Simulation summary

We ran r2SCAN meta-GGA on hexagonal MgB2 and found that its modulus of elasticity in shear is 128 GPa and its Young's modulus is 300 GPa. Experimentally, MgB2 (P6/mmm) has a shear modulus of 115.6 GPa (polycrystal, 295 K, resonant ultrasound spectroscopy) and a Young's modulus of 273.5 GPa (ceramic, resonant ultrasound spectroscopy).
When Zr3Ir [I-42m] is calculated with r2SCAN meta-GGA, the modulus of elasticity in shear is 28 GPa and the Young's modulus is 78 GPa.
We ran r2SCAN meta-GGA on MnP-type PtSi and found that its modulus of elasticity in shear is 76 GPa and its Young's modulus is 202 GPa.
We ran r2SCAN meta-GGA on Co10OsB3 [Fm-3m] and found that its modulus of elasticity in shear is 109 GPa and its Young's modulus is 287 GPa.
When RbLiCdO2 [C2/m] is calculated with r2SCAN meta-GGA, the modulus of elasticity in shear is 14 GPa and the Young's modulus is 38 GPa.
We ran r2SCAN meta-GGA on Na2PdH4 [I4/mmm] and found that its modulus of elasticity in shear is 13 GPa and its Young's modulus is 32 GPa.
When Sn5Te6 [C2/m] is calculated with r²SCAN+rVV10, the modulus of elasticity in shear is 17 GPa and the Young's modulus is 45 GPa.
We ran r2SCAN meta-GGA on Li2BaGa2Ge2 [R-3m] and found that its modulus of elasticity in shear is 36 GPa and its Young's modulus is 87 GPa.